* In3GaP4 [Amm2], -0.75% biaxial strain in the (001) plane: HSE06@PBE theoretical band-gap energy 1.35 eV [measured: In0.75Ga0.25P (P63mc): band gap = 1.6 eV (nanostructure, 10 K, photoluminescence assigned to band-to-band emission)]